1. LuTlS2 (R-3m), Cd substituting for Tl, 1 in 7: MS0 theoretical largest Eg near the Fermi energy 0.606 eV, theoretical occupied-unoccupied gap 0.000 eV
2. FeLa2O6Sc (P-1), neutral Li interstitial defect (Li_i), 30-atom cell: DFT-HSE06 (remark: not the ground state) theoretical largest Eg near the Fermi energy 1.248 eV, theoretical occupied-unoccupied gap 0.336 eV, net μ_spin per cell 14 μB, largest local magnetic moment (spin contribution) 4.138 μB
3. Bi2ClS4Sc (C2/m): DFT-PBEsol theoretical largest Eg near the Fermi energy 1.603 eV, theoretical occupied-unoccupied gap 1.603 eV
4. Al4AsIn2Sb5 (P1), neutral Sb-on-In antisite defect (SbIn) (next to 1 As and 3 Sb), 24-atom cell: DFT-HSE06 theoretical largest Eg near the Fermi energy 0.286 eV, theoretical occupied-unoccupied gap 0.286 eV
5. As2BGa (P3m1), substitutional Zn on the Ga site (ZnGa), 1 in 9: DFT-HSE06 (remark: doubtful: the k-points may have missed a band edge, or a crossing of bands) theoretical largest Eg near the Fermi energy 0.692 eV
6. beta-B$_3$Si, Cu substitutional on B (site 1 of 4), 1 out of 48: r2SCANh theoretical largest Eg near the Fermi energy 0.852 eV, theoretical occupied-unoccupied gap 0.852 eV; vs experiment: undoped B3Si (Imma): band gap 2.0 eV (diffuse reflectance)
7. InN4Sc2Y (Cmmm), neutral In vacancy (VIn), 32-atom cell: DFT-PBEsol (remark: doubtful: the moment doesn't fit the electron count, so bands are partly filled on this k-mesh) theoretical largest Eg near the Fermi energy 0.458 eV, theoretical occupied-unoccupied gap 0.000 eV
8. magnesium boron nitride (P63/mmc): DD-PBE0 theoretical largest Eg near the Fermi energy 3.301 eV, theoretical occupied-unoccupied gap 3.301 eV
9. Ge4K2Rb5SrZn4 (P1), close pair: DFT-HSE06 theoretical largest Eg near the Fermi energy 0.362 eV, largest local magnetic moment (spin contribution) 0.042 μB
10. double perovskite Ba2CoO6Re, neutral Co vacancy (VCo), 40-atom cell: vdW-DF2 (remark: not the ground state) theoretical largest Eg near the Fermi energy 0.245 eV, theoretical occupied-unoccupied gap 0.000 eV
11. In7GaP5As3 (P3m1), neutral P vacancy (site 2 of 5), 48-atom cell: DFT-HSE06 (remark: doubtful) theoretical largest Eg near the Fermi energy 0.311 eV, net μ_spin per cell 1 μB
12. CdO (Pmmn), neutral Cd vacancy (site 1 of 2), 24-atom cell: PBEsol0 theoretical largest Eg near the Fermi energy 1.492 eV, theoretical occupied-unoccupied gap 1.492 eV, net μ_spin per cell 2 μB, largest local magnetic moment (spin contribution) 0.809 μB; vs experiment: undoped CdO (Fm-3m): optical gap 2.3 eV
13. Al4PAs3 (Pmn21), Zn substituting for Al (site 3 of 4), 1 in 16: DFT-r2SCAN theoretical largest Eg near the Fermi energy 1.708 eV, theoretical occupied-unoccupied gap 0.000 eV
14. Ag2CdO4 (C2/c): GW (G0W0 from PBEsol) theoretical largest Eg near the Fermi energy 1.766 eV, theoretical occupied-unoccupied gap 1.766 eV
15. stibnite antimony trisulfide, substitutional In on the Sb site (InSb) (5-fold site), 1 in 16: HSE06+D3(BJ) theoretical largest Eg near the Fermi energy 1.711 eV, theoretical occupied-unoccupied gap 1.711 eV; vs experiment: undoped Sb2S3 (orthorhombic stibnite, Pnma): band gap 1.7 eV (single crystal, optical absorption)
16. YSbS3 (P21/m), Pb substituting for Sb, 1 in 6: DFT-PBEsol theoretical largest Eg near the Fermi energy 0.783 eV, theoretical occupied-unoccupied gap 0.000 eV
17. magnesium acetylide (P42/mnm), substitutional Hf on the Mg site (HfMg), 1 in 16: optB88-vdW theoretical largest Eg near the Fermi energy 2.125 eV, theoretical occupied-unoccupied gap 0.226 eV
18. O5Sc2Sr2 (C2/m): PBE0 theoretical largest Eg near the Fermi energy 5.959 eV, theoretical occupied-unoccupied gap 5.959 eV
19. MoS2Se6W3 (P3m1), substitutional Br on the S site (BrS) (next to 3 Mo), 16.7% Br: SCAN theoretical largest Eg near the Fermi energy 0.551 eV, theoretical occupied-unoccupied gap 0.000 eV
20. La4O12Ti3 (R-3), substitutional Te on the Ti site (TeTi) (site 1 of 2), 1 in 6: DFT-r2SCAN (remark: doubtful) theoretical largest Eg near the Fermi energy 1.750 eV; vs experiment: undoped La4O12Ti3 (R-3): band gap 3.9 eV (powder, diffuse reflectance)
21. Bi6Ca4O13 (Pm): DFT-PBEsol theoretical largest Eg near the Fermi energy 1.802 eV, theoretical occupied-unoccupied gap 1.802 eV; vs experiment: Bi6Ca4O13 (Amm2): band gap 2.82 eV (powder, diffuse reflectance)
22. wolframite-type zinc tungstate, substitutional Si on the W site (SiW), 1 in 4: DD-r2SCANH (remark: doubtful) theoretical largest Eg near the Fermi energy 3.257 eV
23. Cd7Se5Te3Zn (P3m1): HISS theoretical largest Eg near the Fermi energy 1.239 eV, theoretical occupied-unoccupied gap 1.239 eV
24. BaSi4O9 (P-6c2), S substituting for O (3-fold site), 1 in 18: DFT-HSE06 theoretical largest Eg near the Fermi energy 5.262 eV, theoretical occupied-unoccupied gap 5.262 eV
25. Na2TlFeO4 (P2/m), neutral O vacancy (6-fold site), 32-atom cell: DFT-HSE06 theoretical largest Eg near the Fermi energy 2.475 eV, theoretical occupied-unoccupied gap 2.475 eV, net μ_spin per cell 0.000 μB, largest local magnetic moment (spin contribution) 4.132 μB
26. Ag2Rb2Se4Th (C2/m): r2SCAN+D3(BJ)-ATM theoretical largest Eg near the Fermi energy 1.577 eV, theoretical occupied-unoccupied gap 1.577 eV
27. AsH6NO4 (I-42d): DFT-HSE06 theoretical largest Eg near the Fermi energy 6.332 eV, theoretical occupied-unoccupied gap 6.332 eV
28. cadmium indate (I41/amd), substitutional Ag on the In site (AgIn), 1 in 8: sX-LDA theoretical largest Eg near the Fermi energy 1.471 eV, theoretical occupied-unoccupied gap 1.471 eV, net μ_spin per cell 2 μB, largest local magnetic moment (spin contribution) 0.524 μB
29. AlIn6Sb7 (P1), neutral In vacancy (VIn) (site 4 of 6), 28-atom cell: DFT-HSE06 theoretical largest Eg near the Fermi energy 0.377 eV, theoretical occupied-unoccupied gap 0.000 eV
30. AsAuS4 (P-1): HSE06+D3(BJ) theoretical largest Eg near the Fermi energy 1.922 eV, theoretical occupied-unoccupied gap 1.922 eV
31. KBiO3 (Pn-3): DFT-HSE06 theoretical largest Eg near the Fermi energy 2.079 eV, theoretical occupied-unoccupied gap 2.079 eV; vs experiment: KBiO3 (phase not stated): band gap 2.04 eV
32. delafossite silver indium oxide, substitutional Ru on the Ag site (RuAg), 1 in 7: DD-r2SCANH theoretical largest Eg near the Fermi energy 0.724 eV, theoretical occupied-unoccupied gap 0.724 eV, net μ_spin per cell 3 μB; vs experiment: undoped AgInO2 (α, delafossite, R-3m): band gap 1.9 eV